Simulation summary

Compound & Space group & Case & Functional & Result & experiment \\
\hline
Ti$_{5}$Ru$_{3}$ & #229 & - & r²SCAN & mass per unit volume 7.516 g/cm³; mean nearest-neighbour distance 2.690 Å; lattice parameter along the a axis 6.212 Å; ⟨d$_{NN}$⟩ (Ru site, 8-fold coordination) 2.690 Å & - \\
YSO & #8 & - & HSE & mass per unit volume 4.133 g/cm³; mean nearest-neighbour distance 2.101 Å; lattice parameter along the a axis 8.713 Å; lattice constant b 3.976 Å; c 6.355 Å; conventional-cell β 91.17 deg & - \\
orthorhombic Fe$_{2}$N & - & - & GGA-PBEsol & mass per unit volume 7.729 g/cm³; mean nearest-neighbour distance 1.854 Å; lattice parameter along the a axis 4.294 Å; lattice constant b 5.383 Å; c 4.673 Å; minimum Fe–neighbor distance d$_{min}$ 1.854 Å & a = 4.437, b = 5.541, c = 4.843 Å (on the paper's own axes); Fe2N (phase not stated): density = 7.08 g/cm³ (X-ray density) \\
Ba$_{2}$Zn$_{2}$As$_{2}$O & #139 & - & r²SCAN & mass per unit volume 5.797 g/cm³; mean nearest-neighbour distance 2.507 Å; lattice parameter along the a axis 4.438 Å; c 16.61 Å; ⟨d$_{NN}$⟩ (Zn site, 2-fold coordination) 2.219 Å & - \\
Rh3PtCu4 & P2/m & - & r²SCAN & mass per unit volume 12.11 g/cm³; mean nearest-neighbour distance 2.582 Å; lattice parameter along the a axis 5.326 Å; lattice constant b 2.682 Å; c 7.274 Å; conventional-cell β 90.24 deg & - \\
Mg$_{4}$ZnS$_{4}$Se & #1 & - & HSE & mass per unit volume 2.701 g/cm³; mean nearest-neighbour distance 2.416 Å; lattice parameter along the a axis 5.671 Å; lattice constant b 6.925 Å; c 6.940 Å; ⟨d$_{NN}$⟩ (Mg site, 4-fold coordination) 2.470 Å & - \\
RhAl5 & P4/mmm & - & r²SCAN & mass per unit volume 4.337 g/cm³; mean nearest-neighbour distance 2.702 Å; lattice parameter along the a axis 2.847 Å; c 11.23 Å; ⟨d$_{NN}$⟩ (Rh site, 12-fold coordination) 2.663 Å & - \\
Au$_{4}$NiGa & #65 & - & r²SCAN & mass per unit volume 15.99 g/cm³; mean nearest-neighbour distance 2.684 Å; lattice parameter along the a axis 3.952 Å; lattice constant b 11.71 Å; c 4.111 Å; ⟨d$_{NN}$⟩ (Ni site, 12-fold coordination) 2.760 Å & - \\
NbSn & Pm-3m & - & r²SCAN & mass per unit volume 8.950 g/cm³; mean nearest-neighbour distance 2.943 Å; lattice parameter along the a axis 3.399 Å; minimum Sn–neighbor distance d$_{min}$ 2.943 Å & - \\
Ge$_{4}$Sb$_{2}$S$_{7}$ & #166 & - & r²SCAN+rVV10 & mass per unit volume 4.553 g/cm³; mean nearest-neighbour distance 2.670 Å; lattice parameter along the a axis 3.833 Å; c 65.22 Å; average distance from the S site to its first coordination shell 2.717 Å & - \\
Sn$_{2}$GeS$_{6}$ & #164 & - & r²SCAN+rVV10 & mass per unit volume 4.227 g/cm³; mean nearest-neighbour distance 2.521 Å; lattice parameter along the a axis 3.580 Å; c 17.78 Å; ⟨d$_{NN}$⟩ (S site, 3-fold coordination) 2.521 Å & - \\
Li$_{3}$TeS$_{3}$F & #160 & - & GGA-PBEsol & mass per unit volume 2.707 g/cm³; mean nearest-neighbour distance 2.094 Å; lattice parameter along the a axis 7.236 Å; c 10.70 Å; ⟨d$_{NN}$⟩ (Li site, 4-fold coordination) 2.308 Å & - \\
TaNbWMo & #93 & - & r²SCAN & mass per unit volume 13.74 g/cm³; mean nearest-neighbour distance 2.788 Å; lattice parameter along the a axis 6.444 Å; c 6.443 Å & TaNbWMo (bcc, Im-3m): density = 13.75 g/cm³ (as-cast, near-equiatomic) \\
LaV$_{2}$Si$_{2}$C & #123 & - & r²SCAN & mass per unit volume 5.535 g/cm³; mean nearest-neighbour distance 2.327 Å; lattice parameter along the a axis 4.074 Å; c 5.586 Å; ⟨d$_{NN}$⟩ (V site, 2-fold coordination) 2.037 Å & - \\
Nb2CoAl4 & Cm & spins alternating (110) planes & r²SCAN & mass per unit volume 5.429 g/cm³; mean nearest-neighbour distance 2.616 Å & - \\
Cs$_{4}$CrSnBr$_{12}$ & #166 & - & GGA-PBEsol & mass per unit volume 4.552 g/cm³; mean nearest-neighbour distance 2.805 Å; lattice parameter along the a axis 7.541 Å; c 36.92 Å; ⟨d$_{NN}$⟩ (Sn site, 6-fold coordination) 2.622 Å & - \\
β-NiMn & - & - & GGA-PBEsol & mass per unit volume 7.982 g/cm³; mean nearest-neighbour distance 2.485 Å; lattice parameter along the a axis 2.870 Å; ⟨d$_{NN}$⟩ (Mn site, 8-fold coordination) 2.485 Å & a = 2.98 Å (diffraction) \\
LiGeBiSe$_{3}$ & #6 & - & HSE & mass per unit volume 5.980 g/cm³; mean nearest-neighbour distance 2.671 Å & - \\
CsGdS$_{2}$ & #166 & - & GGA-PBEsol & mass per unit volume 5.146 g/cm³; mean nearest-neighbour distance 2.938 Å; lattice parameter along the a axis 4.081 Å; c 23.77 Å; ⟨d$_{NN}$⟩ (Gd site, 6-fold coordination) 2.772 Å & a = 4.117, c = 24.041 Å (293 K, diffraction) \\
CsKH$_{2}$Cl$_{4}$ & #97 & - & HSE & mass per unit volume 2.317 g/cm³; mean nearest-neighbour distance 2.037 Å; lattice parameter along the a axis 7.237 Å; c 8.643 Å; average distance from the Cl site to its first coordination shell 1.551 Å & - \\
Co$_{3}$CuAl$_{3}$ & #160 & - & r²SCAN & mass per unit volume 6.011 g/cm³; mean nearest-neighbour distance 2.510 Å; lattice parameter along the a axis 2.678 Å; c 42.87 Å; ⟨d$_{NN}$⟩ (Co site, 12-fold coordination) 2.581 Å & - \\
Fe4IrCoSi2 & P-4m2 & - & GGA-PBEsol & mass per unit volume 9.790 g/cm³; mean nearest-neighbour distance 2.418 Å; lattice parameter along the a axis 3.987 Å; c 5.662 Å; ⟨d$_{NN}$⟩ (Co site, 8-fold coordination) 2.404 Å & - \\
In$_{4}$AlSb$_{4}$As & #119 & - & r²SCAN & mass per unit volume 5.335 g/cm³; mean nearest-neighbour distance 2.743 Å; lattice parameter along the a axis 4.522 Å; c 31.90 Å; ⟨d$_{NN}$⟩ (Sb site, 4-fold coordination) 2.788 Å & - \\
HfTaVN$_{3}$ & #156 & - & r²SCAN & mass per unit volume 12.13 g/cm³; mean nearest-neighbour distance 2.161 Å; lattice parameter along the a axis 3.099 Å; c 7.448 Å; ⟨d$_{NN}$⟩ (V site, 6-fold coordination) 2.132 Å & - \\
tetragonal AuZrP2 & P4/nmm, No. 129 & - & r²SCAN & mass per unit volume 8.462 g/cm³; mean nearest-neighbour distance 2.699 Å; lattice parameter along the a axis 3.743 Å; c 9.810 Å; ⟨d$_{NN}$⟩ (Au site, 8-fold coordination) 2.710 Å & - \\
TiAlN$_{2}$ & #59 & - & r²SCAN & mass per unit volume 4.065 g/cm³; mean nearest-neighbour distance 1.933 Å & - \\
Fe6GaIn & P4/mmm & - & r²SCAN & mass per unit volume 8.317 g/cm³; mean nearest-neighbour distance 2.584 Å; lattice parameter along the a axis 3.763 Å; c 7.327 Å; ⟨d$_{NN}$⟩ (In site, 12-fold coordination) 2.684 Å & - \\
InGa2 & I4/mmm & - & GGA-PBEsol & mass per unit volume 6.902 g/cm³; mean nearest-neighbour distance 2.956 Å; lattice parameter along the a axis 3.108 Å; c 12.67 Å; ⟨d$_{NN}$⟩ (Ga site, 12-fold coordination) 3.041 Å & - \\
C$_{26}$H$_{12}$Se$_{8}$ & #2 & - & rVV10 & mass per unit volume 2.534 g/cm³; mean nearest-neighbour distance 1.320 Å; lattice parameter along the a axis 6.394 Å; lattice constant b 13.52 Å; c 15.28 Å; ⟨d$_{NN}$⟩ (Se site, 2-fold coordination) 1.904 Å & - \\
LuSe2 & Pma2 & - & r²SCAN & mass per unit volume 8.308 g/cm³; mean nearest-neighbour distance 2.802 Å; lattice parameter along the a axis 8.162 Å; lattice constant b 4.006 Å; c 8.139 Å; ⟨d$_{NN}$⟩ (Lu site, 9-fold coordination) 2.980 Å & - \\
PbMnCdF$_{6}$ & #149 & - & GGA-PBEsol & mass per unit volume 5.625 g/cm³; mean nearest-neighbour distance 2.162 Å; lattice parameter along the a axis 5.712 Å; c 5.104 Å; ⟨d$_{NN}$⟩ (Cd site, 6-fold coordination) 2.238 Å & - \\
Ti$_{4}$TaCrGe$_{4}$ & #156 & - & GGA-PBEsol & mass per unit volume 6.732 g/cm³; mean nearest-neighbour distance 2.477 Å; lattice parameter along the a axis 3.421 Å; c 17.40 Å; ⟨d$_{NN}$⟩ (Ge site, 6-fold coordination) 2.522 Å & - \\